Calculated properties

compound & symmetry & system & theory & result & lab value \\
\hline
Bi1 I1 Mg1 O2 & #99 & - & DFT-PBE & volume 21.6 Å3/atom & - \\
La3 O6 Y1 & #156 & - & DFT-r2SCAN & magnetic moment per atom 0.00 μB per atom & - \\
C3 Ca1 & #71 & - & DFT-r2SCAN & ΔH$_{f}$ 0.02 eV per atom & - \\
chalcopyrite TlCuS$_{2}$ & #122 & - & DFT-PBE & density 5.98 g/cm3; E$_{hull}$ (compound itself excluded from the hull) 2 meV/atom; E$_{coh}$ per atom 3.14 eV per atom; Fermi-level density of states 0.039 per eV per atom & density = 6.07 g/cm³ (chalcopyrite) \\
Na2SiSe3 & C2 & - & DFT-r2SCAN & volume 26.5 Å3/atom & - \\
C40 VSi2 & P6222 & - & DFT-PBE & ΔH$_{f}$ -0.48 eV per atom & formation enthalpy = -112.4 kJ/mol, or -0.3883 eV/atom (powder, high-temperature calorimetry) \\
Bi$_{2}$O$_{3}$ (bismuth oxide) & #36 & - & DFT-r2SCAN & volume 16.5 Å3/atom & Bi2O3 (P-421c): volume = 16.88 Å³/atom (diffraction) \\
F6 Mo1 Na1 Rb2 & #225 & - & DFT-PBE & calculated energy band gap 2.14 eV & - \\
Al3PSe3 & Pm & - & DFT-r2SCAN & ΔH$_{f}$ -0.92 eV per atom & - \\
AuIn2 & Fm-3m & - & DFT-PBEsol & magnetic moment per atom 0.00 μB per atom & - \\
Au1 Cs2 Sn1 & #121 & - & DFT-HSE06 & calculated energy band gap 1.04 eV & - \\
Li2Mg7 & P-31m & - & DFT-r2SCAN & density 1.58 g/cm3; E$_{coh}$ per atom 1.71 eV per atom; Fermi-level density of states 0.331 per eV per atom & - \\
LiTa2NSe2 & R-3m & - & DFT-r2SCAN & bulk modulus 125 GPa & - \\
Al1 Au1 Se2 & #122 & - & DFT-PBE & ΔH$_{f}$ -0.48 eV per atom & - \\
Cl1 K1 O4 Si2 & #166 & - & DFT-r2SCAN & density 1.94 g/cm3; E$_{hull}$ (compound itself excluded from the hull) 59 meV/atom; E$_{coh}$ per atom 5.62 eV per atom & - \\
Li1 Ni2 O4 & #227 & - & DFT-r2SCAN & ΔH$_{f}$ -1.32 eV per atom & - \\
KCa(CO$_{3}$)F (potassium calcium carbonate fluoride) & #187 & - & DFT-r2SCAN & magnetic moment per atom 0.00 μB per atom & - \\
RbSbO2 & C2/c & - & r²SCAN+rVV10 & shear modulus G 17 GPa; Young modulus 43 GPa & - \\
GdCrB4 & Cmmm & - & DFT-r2SCAN & shear modulus G 205.7 GPa; Young modulus 459 GPa & - \\
(PBrCl2)(PBr2Cl) & P1 & - & r²SCAN+D4 & density 2.73 g/cm3 & - \\
Na4FeO5 & P-1 & - & r²SCAN+U & highest magnetic moment on any atom 2.60 μB; net magnetization 0.00 T; lowest energy among non-FM spin configurations, referenced to FM -21 meV per magnetic atom & - \\
B1 Ho1 Ir3 & #221 & - & DFT-PBE & shear modulus G 109.6 GPa; Young modulus 283 GPa & - \\
LaRe2Ni9 & R-3m & no spin & DFT-r2SCAN & shear modulus G 95 GPa; Young modulus 245 GPa & - \\
Cr1 Cs1 F6 Mn1 & #74 & - & r²SCAN+U & magnetic moment per atom 0.00 μB per atom & - \\